Task: estimate the PET-OMat-S (machine-learned potential) result for SnVSr2S6 [#164] (at 4.5 GPa).
Answer: mean atomic volume 21 Å^3/atom

Task: estimate the r2SCAN meta-GGA result for ZrNb3C2N2 [P-3m1] (P-3m1 order with 25% unlike pairs).
Answer: mean atomic volume 11 Å^3/atom

Q: What does GGA-PBEsol give for Sn2Cu3Ag3 [#25] (-2% biaxial strain in the (001) plane)?
A: The unit cell dimension a is 4.400 Å, the b is 5.685 Å, the length of lattice vector c is 5.114 Å, the crystallographic density Dx is 9.757 g/cm³, the mean nearest-neighbour (NN) spacing is 2.717 Å and the minimum first-shell distance around Ag is 2.715 Å.

Task: estimate the GGA-PBE result for Hf5NbC6 [C2/m] (-1.2% biaxial strain in the (001) plane).
Answer: N(E) within ~0.4 eV of EF 0.188 states/eV per atom, strain energy Es 6.411 meV per atom and mean in-plane normal stress in the tension-positive convention -7.018 GPa

In experiments on Mg3Bi2 (amorphous), the optical gap is 0.15 eV (film, possibly lowered by composition fluctuations, optical measurements).
Task: estimate the HSE06 hybrid DFT result for alpha-Mg3Bi2 [P-3m1].
Answer: calculated energy gap 0.2 eV

Measurements on unstrained Ti2O3 (R-3c) find a volume of 10.44 Å³/atom (diffraction).
Q: What does GFN1-xTB (tight binding) give for corundum-type Ti2O3 [#167] (+2% biaxial strain in the (0001) plane)?
A: The mean atomic volume is 10 Å^3/atom.

Q: What does revPBE give for CoNiGeSi [P21/m] (-1% biaxial strain in the (010) plane)?
A: The mean atomic volume is 13 Å^3/atom.

Task: estimate the GGA-PBEsol result for gamma-AlTi [#123] (-2.4% biaxial strain in the (100) plane).
Answer: mean atomic volume 15 Å^3/atom